HfZrO4 (Pban)
functional: HSE06@PBE
computed largest eigenvalue gap in the neighborhood of the Fermi level: 6.247 eV
computed HOMO-LUMO energy gap ΔEHL: 6.247 eV

WMoS3Se (R3m), Sb substituting for Se, biaxially strained by -1.5% in the ordered crystal's own (0001) plane, 1 out of 4
functional: HSE06 hybrid DFT
computed largest eigenvalue gap in the neighborhood of the Fermi level: 0.981 eV
computed HOMO-LUMO energy gap ΔEHL: 0.000 eV

PbHfO3 (Pbam)
functional: HSE06 hybrid DFT
computed largest eigenvalue gap in the neighborhood of the Fermi level: 3.778 eV
computed HOMO-LUMO energy gap ΔEHL: 3.778 eV
measured: band gap = 3.4 eV (perovskite, optical measurement)

beta-quartz-type BeF2, Sb substituting for Be, 1 of 9 replaced
functional: HSE06@PBE
computed largest eigenvalue gap in the neighborhood of the Fermi level: 3.041 eV
computed HOMO-LUMO energy gap ΔEHL: 2.312 eV
total magnetization of the cell: 1 μ_B
largest atomic spin magnetic moment: 0.351 μ_B

HfZr3O8 (P-4m2)
functional: DFT (PBE)
computed largest eigenvalue gap in the neighborhood of the Fermi level: 4.123 eV
computed HOMO-LUMO energy gap ΔEHL: 4.123 eV

SiO2 (P6322), Ge substituting for Si, 1 of 12 replaced
functional: HSE06@PBE
computed largest eigenvalue gap in the neighborhood of the Fermi level: 6.931 eV
computed HOMO-LUMO energy gap ΔEHL: 6.931 eV
measured: undoped SiO2 (quartz, P3121): band gap = 9.0 eV (approximate)

Mo2SSeTe2 (Cm)
functional: rVV10
computed largest eigenvalue gap in the neighborhood of the Fermi level: 0.530 eV
computed HOMO-LUMO energy gap ΔEHL: 0.530 eV

WMoSe2Te2 (P-6m2), vanadium substituting for W, 1 of 4 replaced
functional: DFT (PBE)
computed largest eigenvalue gap in the neighborhood of the Fermi level: 0.445 eV
computed HOMO-LUMO energy gap ΔEHL: 0.000 eV

Al5GaN6 (P31m)
functional: DFT-LDA
computed largest eigenvalue gap in the neighborhood of the Fermi level: 3.770 eV
computed HOMO-LUMO energy gap ΔEHL: 3.770 eV

WO3 (P21/c)
functional: HSE06 hybrid DFT
computed largest eigenvalue gap in the neighborhood of the Fermi level: 2.701 eV
computed HOMO-LUMO energy gap ΔEHL: 2.701 eV
measured: WO3 (monoclinic): band gap = 2.6 eV (approximate value)

BaZnAsF (P4/nmm)
functional: PBE+D3
computed largest eigenvalue gap in the neighborhood of the Fermi level: 0.329 eV
computed HOMO-LUMO energy gap ΔEHL: 0.329 eV

Mg3Zn2CdO6 (P31m)
functional: HSE06 hybrid DFT
computed largest eigenvalue gap in the neighborhood of the Fermi level: 2.974 eV
computed HOMO-LUMO energy gap ΔEHL: 2.974 eV

Mg7Ge7CN13 (R3)
functional: r2SCAN meta-GGA
computed largest eigenvalue gap in the neighborhood of the Fermi level: 2.057 eV
computed HOMO-LUMO energy gap ΔEHL: 0.386 eV

InAlAs2 (P1), neutral vacant As site (site 1 of 6), 24 atoms per supercell
functional: HSE06 hybrid DFT
computed largest eigenvalue gap in the neighborhood of the Fermi level: 0.623 eV
computed HOMO-LUMO energy gap ΔEHL: 0.000 eV

theta-Al2O3, Ga substituting for Al (6-fold site), 1 of 12 replaced
functional: HSE06 hybrid DFT
computed largest eigenvalue gap in the neighborhood of the Fermi level: 6.193 eV
computed HOMO-LUMO energy gap ΔEHL: 6.193 eV
measured: undoped Al2O3 (θ, C2/m): band gap = 7.4 eV

SnSiO4 (P-421m), In substituting for Sn, 1 of 4 replaced
functional: DFT (PBEsol)
computed largest eigenvalue gap in the neighborhood of the Fermi level: 2.077 eV
computed HOMO-LUMO energy gap ΔEHL: 0.000 eV

Mg2SSe (R3m)
functional: HSE06 hybrid DFT
computed largest eigenvalue gap in the neighborhood of the Fermi level: 3.755 eV
computed HOMO-LUMO energy gap ΔEHL: 3.755 eV

MgZn2S3 (Cm)
functional: HSE06@PBE
computed largest eigenvalue gap in the neighborhood of the Fermi level: 3.359 eV
computed HOMO-LUMO energy gap ΔEHL: 3.359 eV

Sc7AlN8 (Cmmm)
functional: r2SCAN meta-GGA
computed largest eigenvalue gap in the neighborhood of the Fermi level: 0.358 eV
computed HOMO-LUMO energy gap ΔEHL: 0.358 eV

ZnO (F-43m)
functional: PBE0
computed largest eigenvalue gap in the neighborhood of the Fermi level: 3.010 eV
computed HOMO-LUMO energy gap ΔEHL: 3.010 eV
measured: band gap = 3.27 eV (zinc blende)

BiSbSeTe2, isolated sheet
functional: HSE06 hybrid DFT
computed largest eigenvalue gap in the neighborhood of the Fermi level: 1.210 eV
computed HOMO-LUMO energy gap ΔEHL: 1.210 eV

ilmenite CdSnO3 (R-3), neutral O interstitial, 40-atom cell
functional: SCAN
computed largest eigenvalue gap in the neighborhood of the Fermi level: 1.572 eV
computed HOMO-LUMO energy gap ΔEHL: 1.572 eV
measured: undoped CdSnO3 (ilmenite, R-3): band gap = 3.07 eV

Al2AsPO8 (I-4)
functional: HSE06@PBE
computed largest eigenvalue gap in the neighborhood of the Fermi level: 6.676 eV
computed HOMO-LUMO energy gap ΔEHL: 6.676 eV

Rb2BrI (P4/mmm), neutral vacant Rb site (next to 4 Br and 2 I), 32 atoms per supercell
functional: PBE0
computed largest eigenvalue gap in the neighborhood of the Fermi level: 5.022 eV
computed HOMO-LUMO energy gap ΔEHL: 0.878 eV
total magnetization of the cell: 1 μ_B
largest atomic spin magnetic moment: 0.116 μ_B